Calculated properties

When the neutral O vacancy (VO) (site 3 of 4) in kaliochalcite (KH₃Cu₂S₂O₁₀) (36-atom simulation cell, with respect to the elemental phases) is calculated with DFT-r2SCAN, the E_form is 2.90 eV. We ran DFT-PBEsol on the (100) surface of Mn4Co3Ni (I4/mmm) (4.0 Å film) and found that its mean density of states in a window of roughly ±0.2 eV centred on E_F is 1.468 states/eV per atom and its maximum local spin moment is 3.104 μ_B. We ran r²SCAN-L on a slab cut parallel to the (10-10) plane of Sr₂Pt₃Zn₆ (film thickness ~13 Å, plane indexed on the ordered lattice, Au replacing the outermost Pt atoms) and found that its mean density of states in a window of roughly ±0.2 eV centred on E_F is 0.415 states/eV per atom. When the (110) surface of HfNH (F-43m) (8.7 Å film) is calculated with DFT-HSE06, the calculated lowest direct bandgap is 2.565 eV. We ran DFT-r2SCAN on a (0001)-oriented surface of Ca₂IrZn₆ (No. 164) (11.9 Å thin film) and found that its surface energy is 0.97 J/m^2. When a La atom occupying an Y lattice site (LaY) in Mg₃Y₃CuZnAl (No. 174) (on 1 of 9 sublattice sites) is calculated with r²SCAN+SOC, the mean density of states in a window of roughly ±0.4 eV centred on E_F is 0.710 states/eV per atom. We ran PET-OMat-S (machine-learned potential) on Ca4FeNi2C5 (C2/m) (remark: not the ground state) and found that its bulk modulus is 75 GPa. We ran DFT-HSE06 on the (001) surface of CsI4 (P21/c) (10.2 Å film) and found that its calculated E_g is 2.79 eV. We ran LMBJ on CaGa₂AsPO₇ (No. 146) and found that its calculated E_g is 5.18 eV. When bulk AgZnPS4 (Pna21) is measured, the optical gap is 2.76 eV (at an unstated temperature). When a (100)-oriented surface of AgZnPS₄ (No. 82) (5.7 Å thin film) is calculated with GAM, the calculated E_g is 2.73 eV. We ran DFT-PBEsol on Ag₂AuGaF₆ (No. 12) and found that its ΔE_f is -1.53 eV per atom. When the (11-20) surface of RuO3 (P6322) (11.8 Å film) is calculated with HSE12, the mean density of states in a window of roughly ±0.2 eV centred on E_F is 0.197 states/eV per atom.